Task: estimate the SevenNet-l3i5 (machine-learned potential) result for Au2P3 (C2/m, #12).
Answer: atomic volume 19.6 Å^3/atom
In the lab, it shows a volume of 18.77 Å³/atom (diffraction).

Q: What does DFT-r2SCAN give for chalcopyrite AgInS2 (I-42d)?
A: The atomic volume is 24.6 Å^3/atom.
When it is measured, the volume is 24.16 Å³/atom (diffraction).

Q: What does PET-OMat-S+D3(BJ) (machine-learned potential) give for InAl2P3 (I-4m2)?
A: The atomic volume is 21.8 Å^3/atom.

Task: estimate the GFN1-xTB (tight binding) result for aluminum arsenide.
Answer: atomic volume 21.7 Å^3/atom
Experiment gives it a volume of 22.67 Å³/atom (diffraction).

Q: What does PET-OMat-S (machine-learned potential) give for IrPt3Si4 (Cm, #8)?
A: The atomic volume is 15.1 Å^3/atom.

Q: What does DFT-PBEsol give for WNbSi4 (I41/amd)?
A: The atomic volume is 13.9 Å^3/atom.

Q: What does PET-OMat-S (machine-learned potential) give for Mn3Ge (Pm-3m, #221)?
A: The atomic volume is 12.2 Å^3/atom.

Task: estimate the DFT (LDA) result for NiPdSi2 (Pmn21, #31).
Answer: atomic volume 13.0 Å^3/atom

Task: estimate the DFT-PBEsol result for Zn4S3Se (P3m1, #156).
Answer: atomic volume 20.0 Å^3/atom

Q: What does PET-OMat-S (machine-learned potential) give for AlGa3P3As (Cm, #8)?
A: The atomic volume is 21.5 Å^3/atom.

Task: estimate the PET-OMat-S (machine-learned potential) result for Si5CGe4 (Imm2, #44).
Answer: atomic volume 19.0 Å^3/atom

Task: estimate the MACE-MPA-0 (machine-learned potential) result for tantalum hemicarbide (P-31m, #162).
Answer: atomic volume 13.9 Å^3/atom
In the lab, Ta2C (P-3m1) shows a volume of 13.77 Å³/atom (293 K, diffraction).

Task: estimate the DFT-r2SCAN result for Ta3TiGe2Si6 (C2).
Answer: atomic volume 14.8 Å^3/atom

Q: What does rev-vdW-DF2 give for Ge2SSe (P21/m, #11)?
A: The atomic volume is 22.2 Å^3/atom.

Task: estimate the DFT-PBEsol result for TaK2RbO8 (I-4, #82).
Answer: atomic volume 15.5 Å^3/atom

Task: estimate the PET-MAD-S 1.6+D3(BJ) (machine-learned potential) result for GaIn5P6 (P31m, #157).
Answer: atomic volume 24.4 Å^3/atom